Computed values

With r2SCAN+D4, we obtain for LaZnSi (I-4m2, #119) (lattice fixed to that of LaAuSi) a calculated band gap of 0.00 eV. Calculations on Ti6PdPb (Pm-3, #200) with DFT (r2SCAN) yield a calculated band gap of 0.00 eV. With DD-RSH-CAM, we obtain for SrCuSF (P4/nmm, #129) a calculated band gap of 3.96 eV. In experiments on it, the band gap is 3.1 eV. With hybrid DFT (HSE06), we obtain for CaAgZnSi2 (I-4m2, #119) (+1.5% (001) biaxial strain) a calculated band gap of 0.00 eV. With DD-r2SCANH, we obtain for Al2CS (I-42d) a calculated band gap of 2.89 eV. With hybrid DFT (HSE06), we obtain for Cd2SiGeP4 (I-4, #82) a calculated band gap of 2.11 eV. Calculations on CaAgIn5 (P4/mmm) with DFT (r2SCAN) yield a calculated band gap of 0.00 eV. Calculations on KAgGa2S4 (I-42m, #121) with hybrid DFT (HSE06) yield a calculated band gap of 2.08 eV. With DD-r2SCANH, we obtain for zircon LuVO4 (+1.2% strain applied along the [001] axis) a calculated band gap of 5.40 eV. In the lab, unstrained LuVO4 (I41/amd) shows a band gap of 3.79 eV (normal-incidence reflectance maximum). With hybrid DFT (HSE06), we obtain for SrCaMgS3 (C2/c, #15) a calculated band gap of 3.58 eV. Calculations on TiZrInGa (P4mm, #99) with hybrid DFT (HSE06) yield a calculated band gap of 0.00 eV. Calculations on Y2PdAg (P4/mmm, #123) (+1% (110) biaxial strain) with hybrid DFT (HSE06) yield a calculated band gap of 0.00 eV. Calculations on Ca2Ag2SeTeF2 (P4mm, #99) with hybrid DFT (HSE06) yield a calculated band gap of 1.67 eV. Calculations on ZrMo2O8 (C2/c, #15) (+2% [100] uniaxial strain, lateral dimensions fixed) with HISS yield a calculated band gap of 4.99 eV. With PBE0-1/3, we obtain for Mg2CdZnO4 (I-42m, #121) a calculated band gap of 4.45 eV. With hybrid DFT (HSE06), we obtain for CaYIr4 (F-43m, #216) (+2% (001) biaxial strain) a calculated band gap of 0.00 eV. Calculations on Cu2InSb2 (P-3m1, #164) (lattice fixed to that of Zn2InSb2) with hybrid DFT (HSE06) yield a calculated band gap of 0.00 eV. With TPSS, we obtain for Ca2AuZn3 (R-3m, #166) a calculated band gap of 0.00 eV. With hybrid DFT (HSE06), we obtain for Cu3Ga (Pm-3m) a calculated band gap of 0.00 eV. With vdW-DF3-opt2, we obtain for Hg4ZnSe2Te3 (Imm2, #44) (under +4.5% shear between [001] and [010]) a calculated band gap of 0.00 eV. Calculations on La3As2Se (C2/m, #12) with hybrid DFT (HSE06) yield a calculated band gap of 0.00 eV. Calculations on CaGeAs2O8 (C2/m, #12) with QSGW yield a calculated band gap of 6.92 eV. Calculations on AlB2-type MnB2 (under +1.12% shear between [0001] and [11-20]) with hybrid DFT (HSE06) yield a calculated band gap of 0.00 eV. Measurements on unstrained MnB2 (P6/mmm) find a band gap of 0 eV (a metal, no gap). With hybrid DFT (HSE06), we obtain for Nb2TiAu2 (I4/mmm, #139) a calculated band gap of 0.00 eV. Calculations on In2Al2PSb3 (R3m, #160) (-3% (0001) biaxial strain) with DFT (r2SCAN) yield a calculated band gap of 0.00 eV. With hybrid DFT (HSE06), we obtain for beta-LiAl (Fd-3m) (+0.75% biaxial strain in the (110) plane) a calculated band gap of 0.00 eV. In the lab, unstrained LiAl (NaTl type, Fd-3m) shows a band gap of 0 eV (metallic, no gap). With HSEsol, we obtain for ZrAuCuZn (F-43m, #216) a calculated band gap of 0.00 eV. With MVS, we obtain for CSi3Ge4 (R3m) a calculated band gap of 0.00 eV. With HSEsol, we obtain for TiSn2SSe5 (P3m1, #156) a calculated band gap of 0.59 eV. Calculations on chalcopyrite CuBS2 with hybrid DFT (HSE06) yield a calculated band gap of 2.79 eV. Measurements on it find an optical gap of 3.61 eV (at an unstated temperature, by diffuse reflectance, on a powder). With vdW-DF-cx, we obtain for SrMgIn2 (Fm-3m, #225) a calculated band gap of 0.00 eV. Calculations on Ta3Te (Pm-3n, #223) with HSEsol yield a calculated band gap of 0.00 eV.